RbMg2AsSe [No. 119], biaxially strained by -1% in the (001) plane by PET-OMAD-S+D3(BJ) (machine-learned potential) (remark: without LO-TO splitting) → highest-frequency Γ mode without LO–TO splitting 333 1/cm
Al3Ga2As3Sb2 [No. 160] by LDA → ΔE_f -0.29 eV atom⁻¹
Hg2PI [No. 156] by LDA → V/N 29.8 A^3/atom
TiMoCN [R3m] by MACE-MPA-0 (machine-learned potential) → ΔE_f -0.78 eV atom⁻¹
ScTi6V [P-6m2] by PET-OMAD-S (machine-learned potential) → C44 40.05 GPa
hexagonal diamond (carbon), biaxially strained by +2% in the (0001) plane by PBE → electron effective mass 0.39 m₀ [experiment: unstrained C (diamond, Fd-3m): electron mass = 0.386 m_e (single crystal, conductivity, time-resolved cyclotron resonance)]
HfGeO4 (hafnium germanate) [No. 65], (010) in-plane biaxial strain of -2.4%, no out-of-plane cell relaxation by PBE → theoretical E_gap 2.05 eV
VOCl, sheet, -1% biaxial strain in its plane by SevenNet-l3i5 (machine-learned potential) → total energy per atom referenced to zero strain 1.706 meV atom⁻¹, mean normal membrane stress (tension positive) -1.277 N/m
TiO2 (titania) [No. 14], same cell size and shape as HfO2 by PBEsol (remark: doubtful: a control may not isolate what it is meant to, or may not be quite as described; without LO-TO splitting) → highest-frequency Γ mode without LO–TO splitting 774 1/cm [experiment: unstrained TiO2 (rutile, P42/mnm): highest zone-centre phonon = 826 cm⁻¹ (single crystal, B2g mode)]
BiSbSe3, sheet by MS2 → ΔE_f -0.28 eV atom⁻¹
ordered Hf0.5Ti0.5S3, sheet, in-plane strain: +1%, biaxial by PBE (remark: doubtful) → electron affinity (EA) 5.18 eV
ordered AlP0.625As0.375 [No. 6] by SevenNet-l3i5 (machine-learned potential) (remark: without LO-TO splitting) → highest-frequency Γ mode without LO–TO splitting 410 1/cm
AuCu3-type YIn3 [No. 221] by PBE → density of electronic states g(E) within roughly 0.2 eV on either side of the Fermi level 0.465 states/eV per atom
TaVO5 [No. 107], under 12 GPa pressure by PET-OMat-S (machine-learned potential) → V/N 16.0 A^3/atom [experiment: TaVO5 (Pnma) at ambient pressure: volume = 16.19 Å³/atom (diffraction)]
NbMo2ReS8, sheet, in-plane strain: +3%, biaxial by PBEsol → electron affinity (EA) 4.85 eV
ZnAl2SiO6 [No. 164], under 1.5 GPa pressure by PBE+D3(BJ) → relative change in volume ΔV/V_0 -2.153 %
Nb3CN2 [No. 12], +3.6% [001] uniaxial strain, lateral dimensions fixed by PBE → density of electronic states g(E) within roughly 0.4 eV on either side of the Fermi level 0.413 states/eV per atom, total energy per atom referenced to zero strain 20.11 meV atom⁻¹, uniaxial stress (+ tensile, − compressive) 15.39 GPa
TiCuAl4 [No. 38] by EAM (force field) → V/N 16.1 A^3/atom
WSe2, sheet, +2% biaxial strain in its plane by Stillinger-Weber (force field) → min. optical phonon freq. at Γ (imag. as negative) 173.9 1/cm
cubic SRO [No. 221] by PBEsol → V/N 12.0 A^3/atom [experiment: SrRuO3 (Pnma): volume = 12.08 Å³/atom (diffraction)]
ZrV3O8 [No. 12] by PBEsol → magnetic moment 0.25 μ_B/atom
Pb2HfTiO6 [No. 123] by PBE → theoretical minimum direct band gap 2.291 eV
LaCeH6 [R-3m], -1.2% biaxial strain in the (11-20) plane by PBEsol → electron spin polarization in an energy window around E_F 97.79 %, maximum atom-resolved spin moment 0.904 Bohr magnetons, total energy per atom referenced to zero strain 1.889 meV atom⁻¹, mean in-plane stress (negative in compression) -2.183 GPa
NbWTe3S, sheet, on the lattice of NbWSe3S by PBE → density of electronic states g(E) within roughly 0.2 eV on either side of the Fermi level 0.967 states/eV per atom